First-principles data

Li₆Zn₂In₄Ga₈Se₁₂S₅ in P3m1 by HSE06 → theoretical minimum direct energy gap 1.45 eV, theoretical energy gap including spin-orbit interaction 1.42 eV
kyanite (Al₂SiO₅) in P-1 by PBE0 → theoretical minimum direct energy gap 8.59 eV, crystallographic density D_x 3.67 g cm⁻³, energy relative to competing phases 12 meV per atom [observed: band gap 9.4 eV (kyanite, 300 K, normal-incidence specular reflectance), density 3.62 g/cm³ (kyanite, single crystal)]
BaLa2TiO6 in Pc by HSE06 → theoretical minimum direct energy gap 4.83 eV
Li2MgF4 in R-3m by HSE06 → theoretical minimum direct energy gap 8.26 eV
Ge₂SeS in P2₁/m by HSE06 → theoretical minimum direct energy gap 1.60 eV, theoretical energy gap including spin-orbit interaction 1.41 eV [observed: Ge2SeS (alloy, Pnma): smallest direct gap 1.38 eV (polarised absorption and photoreflectance), band gap 1.38 eV (polarised absorption and photoreflectance)]
Ca₅Ta₄O₁₅ in P-3c1 by r²SCANh → theoretical minimum direct energy gap 4.75 eV, theoretical energy gap including spin-orbit interaction 4.63 eV, crystallographic density D_x 6.42 g cm⁻³, energy relative to competing phases 60 meV per atom
La₂Cu₂O₅ in P4₂/m by r²SCAN+U → theoretical minimum direct energy gap 1.54 eV
Mg2Si5O12 in P2/c by HSE06 → theoretical minimum direct energy gap 6.87 eV
MgHf₂CoNi₂Sb₃ in I-4m2 by r2SCAN → theoretical minimum direct energy gap 0.31 eV
Mg5ZnSb4 in P3m1 by HSE06 → theoretical minimum direct energy gap 1.30 eV
Ba₂Pt₃O₈ in R-3m by HSE06 → theoretical minimum direct energy gap 2.22 eV, theoretical energy gap including spin-orbit interaction 2.15 eV, crystallographic density D_x 8.21 g cm⁻³, energy relative to competing phases 39 meV per atom
RbUSbO₆ in P4₁ by HSE06 → theoretical minimum direct energy gap 3.56 eV
KGeNbO5 in P-1 by HSE06 → theoretical minimum direct energy gap 4.79 eV, theoretical energy gap including spin-orbit interaction 4.75 eV
orthorhombic BeSiN2 in Pna21 by r2SCAN → theoretical minimum direct energy gap 5.96 eV
ScGaTi2NbSbO12 in Cmm2, no spin by r2SCAN → theoretical minimum direct energy gap 2.29 eV
Ag₃CuO₂ in R-3m by r²SCAN+U → theoretical minimum direct energy gap 0.28 eV
SnGeTe₂ in R3m by HSE06 → theoretical minimum direct energy gap 0.76 eV
GaAlGe₂Si₄Te₂ in R-3m by HSE06 → theoretical minimum direct energy gap 1.58 eV
Ti₅O₉ in P-1 by r²SCAN+U → theoretical minimum direct energy gap 0.71 eV
BaLaThCu3Sb4 in Cc by HSE06 → theoretical minimum direct energy gap 0.68 eV
Pb6SiO8 in P31c by HSE06 → theoretical minimum direct energy gap 3.59 eV
InGeAsS in P63mc by HSE06 → theoretical minimum direct energy gap 1.29 eV
Li3Ba2NbN4 in Pnnm by HSE06 → theoretical minimum direct energy gap 2.27 eV, theoretical energy gap including spin-orbit interaction 2.27 eV, crystallographic density D_x 4.18 g cm⁻³, energy relative to competing phases 115 meV per atom
InGa₅N₆ in Pmc2₁ by r2SCAN → theoretical minimum direct energy gap 1.63 eV